We ran DSH on ZnSnBr6 in R-3 and found that its computed lowest direct bandgap is 2.432 eV.

We ran HSE06+D3 on copper aluminum telluride in Pm, monoclinic (P = 0.5 GPa) (remark: doubtful) and found that its computed lowest direct bandgap is 1.411 eV. When CuAlTe2 (chalcopyrite, I-42d) at ambient pressure is measured, the band gap is 2.06 eV (300 K).

We ran r²SCAN+D3(BJ) on H<sub>4</sub>NBr phase III and found that its computed lowest direct bandgap is 4.955 eV.

We ran HISS on rhombohedral arsenic(III) telluride (+1.6% equibiaxial strain in (0001), other strain components zero) and found that its computed lowest direct bandgap is 0.596 eV. Experiment gives unstrained As2Te3 (monoclinic, C2/m) a band gap of 1.0 eV (0 K).

We ran RS-DDH on PbFI in P4/nmm, tetragonal and found that its computed lowest direct bandgap is 3.633 eV.

When Al<sub>2</sub>GaN<sub>3</sub> in P6<sub>3</sub>mc, hexagonal ((0001) plane strained biaxially by +1%) is calculated with HSE03, the computed lowest direct bandgap is 4.277 eV. In the lab, Al2GaN3 (alloy, P63mc) shows a band gap of 4.87 eV (film, optical transmittance and reflectance).

When Ca<sub>5</sub>S<sub>4</sub>Se in C2/m, monoclinic is calculated with HSE06, the computed lowest direct bandgap is 3.704 eV and the harmonic mean of the directional hole effective masses is 0.534 m_e.

We ran HSE06+D3 on LaFBrI in R3m, rhombohedral and found that its computed lowest direct bandgap is 4.123 eV.